DFT results

r2SCAN gives RbNaCoMnSe3 (C2/m) a mean atomic volume of 27 Å³/atom. r2SCAN predicts that YSc4N5 (P4/nmm) has a mean atomic volume of 12 Å³/atom. r2SCAN predicts that FeHf2ZrN5 (Pbam) has a mean atomic volume of 13 Å³/atom. In the lab, MgSiO3 (Pbca) shows a volume of 10.42 Å³/atom (diffraction). r2SCAN predicts that LiNbO3-type MgSiO3 has a mean atomic volume of 8 Å³/atom.